| Formula | Space group | Case | Method | Remark | Result | experimental value |
|---|---|---|---|---|---|---|
| CuAu-ordered InGaP2 | P-4m2 | - | PBEsol | - | volume 22.9 Å³ per atom | - |
| δ-TiH2 | Fm-3m | - | r2SCAN | - | density of states within about 0.2 eV of the Fermi level 0.554 states/eV per atom; mean Fermi velocity 1.958 10⁵ m/s | - |
| Ge4 Si1 Sn3 | P3m1 | - | SevenNet-0 (machine-learned potential) | - | volume 27.8 Å³ per atom | - |
| V2O5 | Pmmn | +2% uniaxial strain along [100] | LDA | - | mean electron effective mass 2.13 electron masses | - |
| MnP-type PdSi | Pnma | +1.5% biaxial strain in the (001) plane | PBE | - | density of states within about 0.2 eV of the Fermi level 0.290 states/eV per atom; energy relative to the unstrained cell 3.950 meV/atom; mean in-plane stress, positive in tension 2.692 GPa | - |
| Al1 N4 Sc1 Y2 | R3m | R3m order with 10% unlike pairs | rev-vdW-DF2 | doubtful: it includes the strain energy of another functional's geometry | energy relative to the R3m order with 20% unlike pairs 11.29 meV/atom | - |
| Hf1 O9 Sr3 Ti2 | P4/mmm | +0.75% biaxial strain in the (001) plane | PBE | - | lattice constant a 4.056 Å; lattice constant c 11.93 Å; density 5.764 g/cm³; mean distance to the nearest neighbour 2.148 Å; shortest distance from O to its first shell of neighbours 1.927 Å; longest distance from O to its first shell of neighbours 2.092 Å | - |
| Ga1 In3 Te4 | P3m1 | +2% biaxial strain in the (0001) plane, other dimensions held | PBE+D3(BJ) | - | mean distance to the nearest neighbour 2.779 Å; shortest distance from Ga to its first shell of neighbours 2.637 Å; longest distance from Ga to its first shell of neighbours 2.764 Å | - |
| Ca1 O4 S1 | F-43m | - | RPBE | - | static dielectric constant 3.6 | Ca1 O4 S1 (anhydrite, Cmcm): static permittivity = 6.6 |
| Tl3GeF7 | P4/mbm | -1.6% biaxial strain in the (001) plane | PET-MAD-S 1.6 (machine-learned potential) | - | energy relative to the unstrained cell 1.231 meV/atom; mean in-plane stress, positive in tension -0.736 GPa | - |
| O2 Sn1 | Fm-3m | on the lattice of VO2 | AM05 | - | calculated band gap 2.80 eV | unstrained O2 Sn1 (P42/mnm): band gap = 3.62 eV (300 K) |
| Ge1 N4 Si2 | Imma | -0.8% biaxial strain in the (001) plane | PBEsol | - | volume 8.8 Å³ per atom | - |
| Bi1 Br1 Hg2 | R3m | - | PBE+D3(BJ) | - | density of states within about 0.2 eV of the Fermi level 0.182 states/eV per atom; mean Fermi velocity 3.534 10⁵ m/s | - |
| Ta1 W1 | Cmmm | -0.75% uniaxial strain along [001] | PBE | - | density of states within about 0.2 eV of the Fermi level 0.751 states/eV per atom; mean Fermi velocity 6.343 10⁵ m/s; energy relative to the unstrained cell 0.682 meV/atom; uniaxial stress, positive in tension -1.592 GPa | - |
| Al1 Ga1 Li2 O4 | P2/m | at 7.5 GPa | PBE | - | volume 8.3 Å³ per atom | - |
| wurtzite GaN | P63mc | +0.5% biaxial strain in the (0001) plane | rSCAN | - | volume 11.8 Å³ per atom | unstrained GaN (P63mc): volume = 11.52 Å³/atom (diffraction) |